Calculated properties

compound & symmetry & theory & volume [Å³ per atom] & measured \\
\hline
SrNb2O6 & C2221 & r²SCAN & 13.1 & SrNb2O6 (P21/c): volume 13.18 Å³/atom (diffraction) \\
tetragonal ordered Hg$_{0.2}$Cd$_{0.8}$S & I-4 & r²SCAN & 25.5 & - \\
tetragonal Bi$_3$Y$_4$Te & I4/mmm & r²SCAN & 31.0 & - \\
rhombohedral Cs$_2$BaTe$_2$O$_6$ & R-3m & r²SCAN & 23.6 & - \\
AlMoB MAB phase & - & r²SCAN & 11.6 & volume 11.61 Å³/atom (diffraction) \\
Mg3Ga2Se6 & R3 & r²SCAN+U & 26.5 & - \\
Mo2As3 & C2/m & r²SCAN & 17.4 & - \\
monoclinic ordered TiGe$_{0.5}$Si$_{0.5}$ & P2$_1$/m & r²SCAN & 15.3 & - \\